Within HSE06, Eu2SiN2O2 (P-3m1) is found to have a highest spin magnetic moment among all atomic sites of 5.905 μ_B. Within r2SCAN+rVV10, BaAl₂Fe₂O₇ (P6₃/m, No. 176) (at p = 4.5 GPa) is found to have a highest spin magnetic moment among all atomic sites of 4.060 μ_B. C₆H₈Cl₆Cu₂N₄ (P1̄, No. 2) (-2.4% equibiaxial strain in (001), other strain components zero) was studied in HSE06+D3(BJ) (remark: not the ground state), where its highest spin magnetic moment among all atomic sites equals 0.636 μ_B. Within PBEsol, Sr₂CrNbO₆ (C2/m, No. 12) (AFM, alternating (001) planes) is found to have a highest spin magnetic moment among all atomic sites of 2.532 μ_B and an energy referenced to the state obtained from a ferromagnetic (FM) initial guess of -74.16 meV per Cr atom. RbCeS₂ (R3̄m, No. 166) was studied in LDA (VWN), where its highest spin magnetic moment among all atomic sites equals 0.917 μ_B. Cs₂RbMnO₄ (Imm2, No. 44) (parallel spin configuration) was studied in r²SCAN, where its highest spin magnetic moment among all atomic sites equals 1.690 μ_B. FePbTeO6 (P-31m) was studied in HSE06, where its highest spin magnetic moment among all atomic sites equals 2.040 μ_B. MnPbTeO6 (P312) was studied in PBEsol (remark: not the ground state), where its highest spin magnetic moment among all atomic sites equals 2.640 μ_B and its hole eff. mass (directional harmonic avg.) equals 2.146 m_e. TlNiGaF₆ (P312, No. 149) was studied in HSE06, where its highest spin magnetic moment among all atomic sites equals 1.790 μ_B. CuOF (C2/m, No. 12) was studied in HISS, where its highest spin magnetic moment among all atomic sites equals 0.448 μ_B. manganese fluorotitanate (MnTiF₆) (Fm3̄m, No. 225) (-1.5% equibiaxial strain in (111), other strain components zero) was studied in DD-r2SCANH, where its highest spin magnetic moment among all atomic sites equals 4.669 μ_B. Within HSE06+D3(BJ), VPt₂S₂Se₄ (P3m1, No. 156) (AFM, alternating (0001) planes) is found to have a highest spin magnetic moment among all atomic sites of 1.436 μ_B. Experiment gives unstrained Ni2SiO4 (Pnma) an ordered moment of 2.03 μB (for Ni, 2 K, neutron powder diffraction). gamma-dinickel orthosilicate (uniaxial strain ∥ [111]: -1.5%) was studied in r2SCANh, where its highest spin magnetic moment among all atomic sites equals 1.704 μ_B. CrMn2I6 (C2/m) (+1% biaxial strain in the (001) plane, other dimensions held) was studied in vdW-DF, where its highest spin magnetic moment among all atomic sites equals 4.500 μ_B. orthorhombic LiVPO₅ was studied in LDA, where its highest spin magnetic moment among all atomic sites equals 0.939 μ_B. KGdTe₂ (R3̄m, No. 166) was studied in CAM-B3LYP, where its highest spin magnetic moment among all atomic sites equals 6.884 μ_B. Within LDA, NbCo₃Si₂ (P4/mmm, No. 123) (in the NbCo₃Al₂ lattice) (remark: doubtful: the smearing may have much effect on the result) is found to have a highest spin magnetic moment among all atomic sites of 0.000 μ_B. Mg₂VO₃ (Immm, No. 71) was studied in HSE06, where its highest spin magnetic moment among all atomic sites equals 2.579 μ_B. Sr₂CoO₂ClI (I4mm, No. 107) was studied in HSE06, where its highest spin magnetic moment among all atomic sites equals 2.691 μ_B. TiVO₄ (I4̄m2, No. 119) was studied in HSE06, where its highest spin magnetic moment among all atomic sites equals 1.098 μ_B. gadolinium(III) fluoride (GdF₃) (P6₃/mmc, No. 194) was studied in PBEsol+U+D3(BJ)-ATM, where its highest spin magnetic moment among all atomic sites equals 6.857 μ_B. Within r²SCAN, GdAgSe₂ (I4₁md, No. 109) (at p = 1.5 GPa) is found to have a highest spin magnetic moment among all atomic sites of 6.753 μ_B. Within r²SCAN, Mn₃FeGe₂F₁₂ (C2, No. 5) (in the Mn₃FeSn₂F₁₂ lattice) is found to have a highest spin magnetic moment among all atomic sites of 4.333 μ_B. Within HISS, Mo₂TiVO₈ (Cmmm, No. 65) (remark: not the ground state) is found to have a highest spin magnetic moment among all atomic sites of 1.581 μ_B.